| Formula | Space group | Case | Method | Result | expt. |
|---|---|---|---|---|---|
| monoclinic MoNaO2 | C2/c | - | DFT-r2SCAN | crystallographic density D_x 5.84 g/cm^3; energy of cohesion 4.96 eV/atom | - |
| trigonal AlF6LiMg | P312 | - | r2SCANh | calculated band-gap energy 10.1 eV | - |
| trigonal Be2HO4V | P-3m1 | - | r2SCAN+rVV10 | magnetic moment per atom 0.0 μB/atom | - |
| CsMo2Cl7 | P21/m | - | DFT-r2SCAN | magnetic moment per atom 0.0 μB/atom | - |
| elpasolite Cs2F6KLu | - | - | DFT-PBE | formation energy -3.3 eV/atom | - |
| Al3O3N | R-3m | - | DFT-r2SCAN | formation energy -2.8 eV/atom | - |
| cubic Br6Rb2Se | Fm-3m | - | DFT-HSE06 | calculated band-gap energy 2.3 eV | - |
| hexagonal GdIrSn | P-62m | - | DFT-r2SCAN | bulk modulus 126 GPa | - |
| orthorhombic B2PtSc | Pnma | - | DFT-r2SCAN | mean atomic volume 12 Å³ per atom | - |
| cubic CrRuScTc | F-43m | - | DFT-r2SCAN | crystallographic density D_x 8.49 g/cm^3; E_compound − E_competing phases 235 meV/atom; energy of cohesion 5.08 eV/atom; Fermi-level density of states 0.80 per eV per atom | - |
| ScRu2B2 | I4/mmm | - | DFT-r2SCAN | formation energy -0.5 eV/atom | - |
| HoCoBS | P4/nmm | - | DFT-PBE | bulk modulus 103 GPa | - |
| Cu3FeS4 | P3m1 | - | DFT-PBE | mean atomic volume 17 Å³ per atom | - |
| orthorhombic Hf2N2Te | Fmm2 | - | DFT-r2SCAN | formation energy -1.6 eV/atom | - |
| tetragonal LiMnO2 | I41/amd | - | r2SCAN+U | mean atomic volume 9 Å³ per atom | volume 9.22 Å³/atom (diffraction) |
| tetragonal CuO2Sr | P42/mmc | - | r2SCAN linear response, mean field | Néel temperature in the mean-field approximation (linear response) 431 K | - |
| Rb4AuI3 | I4/mmm | - | DFT-r2SCAN | crystallographic density D_x 3.91 g/cm^3; E_compound − E_competing phases 22 meV/atom; energy of cohesion 2.62 eV/atom | - |
| tetragonal CuITe | P4122 | - | DFT-HSE06 | calculated band-gap energy 1.6 eV | CuITe (I41/amd): optical gap 1.4 eV (single crystal, 298 K, spectral reflectance) |
| hexagonal Bi2Ge4LiMn6 | P6/mmm | - | DFT-r2SCAN | formation energy 0.0 eV/atom | - |
| cubic Au2La | Fd-3m | - | DFT-PBE | crystallographic density D_x 12.82 g/cm^3; E_compound − E_competing phases 257 meV/atom; energy of cohesion 4.00 eV/atom; Fermi-level density of states 1.08 per eV per atom | - |
| TiTa4MoSn2 | P-4m2 | - | r2SCAN+rVV10 | crystallographic density D_x 12.83 g/cm^3; energy of cohesion 6.55 eV/atom; Fermi-level density of states 1.08 per eV per atom | - |
| tetragonal As2BaBeLi2 | I4/mmm | no spin | DFT-r2SCAN | mean atomic volume 23 Å³ per atom | - |
| tetragonal Ba3O6Ti2 | I4/mmm | - | DFT-r2SCAN | magnetic moment per atom 0.0 μB/atom | - |
| rhombohedral La2Mg17 | R-3m | - | DFT-r2SCAN | formation energy -0.1 eV/atom | - |